At the DFT-PBE level, TaNb3C3 [R3m] (+0.5% biaxial strain in the (0001) plane) shows a cell length a of 3.155 Å, a length of lattice vector c of 30.66 Å, a density of 9.342 g cm⁻³, an average nearest-neighbor distance of 2.204 Å, a shortest bond length from Ta to its first coordination sphere of 2.152 Å and a longest Ta–X distance (X = first-shell neighbor) of 2.152 Å.
According to PET-OMat-S (machine-learned potential), monoclinic Ge5Se4Te [C2/m] has a G_Hill of 31.41 GPa, an E_Hill of 77.25 GPa, a Poisson's ratio (Hill) of 0.230, a longitudinal sound velocity vl (polycrystalline) of 3.977 km/s, a polycrystalline shear wave velocity of 2.356 km/s and an elastic-constant Debye temperature TD of 270.6 K.
At the DFT-PBEsol level, monoclinic ScGaO3 [C2/m] (-3% axial strain along [100] at fixed cross-section) shows an average nearest-neighbor distance of 1.878 Å, a shortest bond length from O to its first coordination sphere of 1.826 Å and a longest O–X distance (X = first-shell neighbor) of 2.053 Å.
At the MACE-MPA-0 (machine-learned potential) level, hexagonal tin dioxide [P6222] shows an energy per atom referenced to the Fddd structure of -2.06 meV per atom.
At the DFT-PBE level, NaNbF3 [Pm-3m] (at 12 GPa) shows an average volume per atom of 13.8 Å³/atom.
At the PBE+U level, monoclinic Sc2BiFeO6 [Cm] ((001) plane strained biaxially by -1%) shows a magnetization M of 0.50 μB per atom.
According to DFT-PBEsol, AgCuAs2S2 [Pmc21] (+0.8% uniaxial strain along [100]) has an average DOS within approximately ±0.4 eV of the Fermi level of 0.122 states/eV per atom, an E_strained − E_unstrained of 0.203 meV per atom and a uniaxial stress (tension positive) of 0.380 GPa.
At the DFT (LDA) level, Sc3In2GaN6 [C2/m] shows a formation energy of -1.14 eV atom⁻¹.
According to DFT-PBE, triclinic Li2ZnTiH8 [P-1] (+3% axial strain in the [001] direction) has a harmonic average of the effective mass of holes over crystal directions of 1.190 m₀.
Experiment gives MnRh (Pm-3m) a volume of 14.10 Å³/atom (diffraction). According to DFT-PBEsol, B2 MnRh has an average volume per atom of 13.3 Å³/atom.
According to DFT (LDA), cubic CaNiH3 [Pm-3m] has an average DOS within approximately ±0.2 eV of the Fermi level of 0.167 states/eV per atom.
According to DFT (LDA), orthorhombic TiTaGeSi3 [C222] has an average DOS within approximately ±0.4 eV of the Fermi level of 0.304 states/eV per atom.